r2SCAN+D3(BJ) run on tetragonal ZnAl2SiO6 (I4/m) finished: volume per atom = 10.0 A^3/atom
rigid-ion Morse (force field) run on tetragonal ZrO2, (001) in-plane biaxial strain of +2% (remark: doubtful) finished: volume per atom = 11.4 A^3/atom [measured: unstrained ZrO2 (P42/nmc): volume 11.16 Å³/atom (diffraction)]
DFT-r2SCAN run on orthorhombic Ba2LaCu3O7 (Pmmm) finished: volume per atom = 13.8 A^3/atom
GFN1-xTB (tight binding) run on wurtzite InN (P6_3mc) finished: volume per atom = 17.4 A^3/atom [measured: volume 15.39 Å³/atom (diffraction)]